DFT results

Crystal  Space group  Case  Functional  Remark  Result  measured
ThCr2Si2-type BaCo2As2  #139  point defect Zn_Co, 25% Zn  PBE  -  a 4.033 angstrom; unit-cell edge length c 12.68 angstrom; mean dopant-site bond length (CN = 4) 2.487 angstrom; ΔV/V (per-atom volumes) 3.852 %  -
TiNi6Al  P4/mmm  neutral Ti-on-Al antisite, 32-atom cell  PBE  -  mean radial displacement of the defect's first coordination shell (positive outward) 0.006 angstrom; greatest distance moved by any host atom 0.012 angstrom  -
NiZnAl2 (1 0 0)  #11  12.4 Å film  BLYP  -  E_vac − EF 3.40 eV  -
Rb2SiBrI5 (1 0 0)  #107  15.8 Å film  HSE06@PBE  -  ionisation energy 6.30 eV  -
BaGa2  P4/nmm  Sn substituting for Ga (site 2 of 2), 1 in 16  PBEsol  -  a 4.637 angstrom; unit-cell edge length c 7.637 angstrom; mean dopant-site bond length (CN = 4) 2.870 angstrom; ΔV/V (per-atom volumes) 1.521 %  -
SrCd2As2  #164  -  PBEsol  -  a 4.433 angstrom; unit-cell edge length c 7.341 angstrom; volumetric mass density 6.144 g/cc; mean NN distance 2.792 angstrom; minimum interatomic distance 2.703 angstrom  a = 4.46, c = 7.42 Å
SiAl2 (10-10)  #164  12.3 Å film  PBE+D3  -  E_vac − EF 4.35 eV  -
zinc-blende Si0.5Ge0.5 (1 1 0)  -  17.7 Å film, hydrogen-capped  HSE06@PBE  -  ionisation energy 4.76 eV  -
CuPt-ordered Ga0.5Al0.5As (11-20)  #160  4.0 Å film  MS2  doubtful: it includes the strain energy of another functional's geometry  surface formation energy 0.65 J m-2  -
ScGe2SbSe5  #156  isolated sheet, 1 layer  rev-vdW-DF2  -  electron band mass 0.38 m0  -
Cs3KNa4Se4  P-43m  -  r2SCAN  -  average volume per atom 38.4 A^3/atom  -
FeAs2 (0 1 0)  #58  8.8 Å film  PBE  doubtful  surface formation energy 1.30 J m-2  -
ordered MoS0.5Se1.5  #10  isolated sheet, 1 layer  PBE+D3(BJ)  doubtful  ionisation energy 5.26 eV  -
WZ AlAs  -  -  PBE  -  calculated VBM–CBM gap 1.76 eV  AlAs (F-43m): band gap = 2.16 eV (298 K)
Hf8C5  #166  -  WC  doubtful: it includes the strain energy of another functional's geometry  formation enthalpy -0.84 eV atom⁻¹  -
MnCoNi2  Pmmm  (110) surface, 4.1 Å film  PBEsol  not the ground state; doubtful  magnetic moment 1.68 μ_B/atom  -
TiVZn6  #123  -  PBE  -  electronic density of states near the Fermi level (within about 0.4 eV) 0.625 states/eV per atom  -
Li4Ag2InBi  #160  -  PW91  -  electronic density of states near the Fermi level (within about 0.2 eV) 0.253 states/eV per atom  -
ordered CdS0.5Se0.5 (1 0 0)  #31  6.2 Å film  LDA  -  ionisation energy 6.11 eV  -
ordered Mg0.25Zn0.75GeO3  #5  -  MACE-MPA-0 (machine-learned potential)  -  K0 65 GPa  -
In2Ga3AlSb6  P3m1  neutral In vacancy (site 2 of 2), 36-atom cell  PBE  -  calculated energy gap between occupied and unoccupied states 0.000 eV  -
LaMo6S8  #148  neutral point defect V_Mo, 30-atom cell  r2SCAN  doubtful: the average over energy may be far from the value at the Fermi level itself, and can even change the other way  electronic density of states near the Fermi level (within about 0.4 eV) 0.271 states/eV per atom  -
GaBPAs  #160  neutral point defect B_P, 28-atom cell  PBEsol  -  mean radial displacement of the defect's first coordination shell (positive outward) -0.252 angstrom; greatest distance moved by any host atom 0.369 angstrom  -
Ta3V  #10  neutral vanadium-on-Ta antisite (14-fold site), under -0.8% of biaxial strain in the (001) plane ({211} on the underlying cubic axes), 32-atom cell  BLYP  -  electronic density of states near the Fermi level (within about 0.4 eV) 1.415 states/eV per atom  -
Ca2NI  #166  -  MACE-MPA-0 (machine-learned potential)  -  formation enthalpy -1.27 eV atom⁻¹  -
zinc-blende AlP (1 1 0)  -  3.9 Å film  HSE06@PBE  -  calculated direct gap Eg,dir 3.229 eV  bulk AlP (zincblende, F-43m): smallest direct gap = 3.63 eV (4 K, optical)
rock-salt SrTe  Fm-3m  neutral Sr vacancy, 32-atom cell  r2SCAN  -  mean radial displacement of the defect's first coordination shell (positive outward) 0.045 angstrom; greatest distance moved by any host atom 0.045 angstrom  -
ordered Ga0.25Al0.75P0.25Sb0.5As0.25  #6  -  PET-OMAD-S (machine-learned potential)  -  K0 61 GPa  -
YZnPO (11-20)  #166  7.7 Å film  PBE  -  ionisation energy 3.98 eV  -
InGaS3  Cm  Cd substituting for In (6-fold site), 25% Cd  LAK  -  total magnetic moment per cell 1 μ_B; largest on-site spin moment 0.402 μ_B  -
corundum-type Ga2O3 (0001)  -  6.7 Å film  PBEsol  -  ionisation energy 7.23 eV  -
ordered W0.5Mo0.5N  #25  neutral point defect V_Mo (site 1 of 2), 32-atom cell  PBEsol  -  mean radial displacement of the defect's first coordination shell (positive outward) 0.057 angstrom; greatest distance moved by any host atom 0.079 angstrom  -